Simulation summary

Crystal	Symmetry	System	Theory	Atomic volume [Å³/atom]	measured
CuNi₃Co₄	Pmmm	-	PBE	11.0	-
beta-yttrium disilicate	C2/m	-	PBE	13.3	volume 12.91 Å³/atom (100 K, diffraction)
Zn₃Mg₂O₅	R3̄m	at a pressure of 6 GPa	SevenNet-0 (machine-learned potential)	9.6	-
Na₂Ge₂Br₃I₃	Pmmm	at a pressure of 1.5 GPa	PBE	34.8	-